How well do first-principles methods describe GeS2 (P42/nmc)?

Lattice constant a: calculated: HSE06+D3 3.471 Å; rVV10 3.54 Å; r²SCAN+D3(BJ) 3.472 Å; PBE+D3(BJ) 3.486 Å | experiment: 3.469 Å (powder, Rietveld refinement)
Lattice constant c: calculated: PBE+D3(BJ) 10.81 Å; rVV10 10.87 Å; HSE06+D3 11.45 Å; r²SCAN+D3(BJ) 10.99 Å | experiment: 10.975 Å (powder, Rietveld refinement)